Computed values

wurtzite CdS (space group P6_3mc, hexagonal), under uniaxial strain of -1% in the [11-20] direction
functional: PET-MAD-S 1.6 (machine-learned potential)
ΔE vs. the undeformed cell: 0.401 meV atom⁻¹
longitudinal stress in uniaxial tension (+) or compression (−): -0.482 GPa

PbGaCo4Mn2 (space group R-3m, rhombohedral)
functional: GGA-PBEsol
computed E_g: 0.00 eV

Cd3SeTe2 (space group I-4m2, tetragonal), -3.6% [100] uniaxial strain, lateral dimensions fixed
functional: GGA-PBEsol
harmonic mean of the directional hole effective masses: 0.123 m₀
longitudinal stress in uniaxial tension (+) or compression (−): -2.618 GPa

TiCSi2O8 (space group C2, monoclinic)
functional: PW91
computed smallest direct gap: 3.991 eV

ordered Hf0.5Ti0.5O2 (space group P2_1, monoclinic), (001) in-plane biaxial strain of +1.6%, no out-of-plane cell relaxation
functional: GGA-PBEsol
computed E_g: 2.52 eV
experiment: Hf0.5Ti0.5O2 (orthorhombic, Pbcn): optical gap = 3.42 eV (film, annealed, indirect allowed transition, XPS Hf:Ti 0.38:0.62, optical absorption)

chalcopyrite GaCuSe2, (001) in-plane biaxial strain of +0.8%
functional: PET-OMAD-S (machine-learned potential)
ΔE vs. the undeformed cell: 0.632 meV atom⁻¹
average in-plane normal stress (+ tensile, − compressive): 0.590 GPa

alpha-Sn (space group Fd-3m)
functional: GGA-PBEsol
atomic volume: 35.5 Å3/atom
experiment: volume = 34.19 Å³/atom (diffraction)

PtRu2Co3Si3 (space group Amm2, orthorhombic), lattice parameters set to Pd3Ru2PtSi3 values
functional: GGA-PBEsol
D(E) averaged from about 0.2 eV below to about 0.2 eV above E_F: 1.026 states/eV per atom
spin polarisation of the electronic states near the Fermi level: -47.89 %
largest atomic spin magnetic moment: 1.524 Bohr magnetons

Zn4HgS3Se2 (space group Cm, monoclinic), (0001) in-plane biaxial strain of +1%
functional: PET-MAD-S 1.6 (machine-learned potential)
atomic volume: 22.3 Å3/atom

Cd3Mg2STe4 (space group Cm, monoclinic), under uniaxial strain of -1.6% in the [010] direction
functional: GGA-PBE
d_max from Cd to its first coordination shell: 2.867 Å
mean transverse normal strain: 0.540 %

AlCo (space group R-3m, rhombohedral)
functional: r²SCAN
net spin moment: 0.54 μ_B/atom

InC (space group P6_3/mmc, hexagonal)
functional: LDA
computed E_g: 0.00 eV

CrRb3O3 (space group P2_13, cubic)
functional: PBE+U
lattice constant a: 8.900 Å

VTaN2 (space group Amm2, orthorhombic)
functional: r²SCAN
lattice constant a: 2.864 Å
unit-cell edge length b: 5.532 Å
unit-cell edge length c: 9.875 Å
mass per unit volume: 11.04 g cm⁻³
mean distance to the closest neighbouring atom: 2.112 Å
shortest N nearest-neighbour distance: 2.096 Å

Pb2ZrTiO6 (space group Amm2)
functional: GGA-PBEsol
electron effective mass: 0.85 m₀

SnGeTi2O8 (space group P3), at 1.5 GPa
functional: rigid-ion Morse (force field)
atomic volume: 22.8 Å3/atom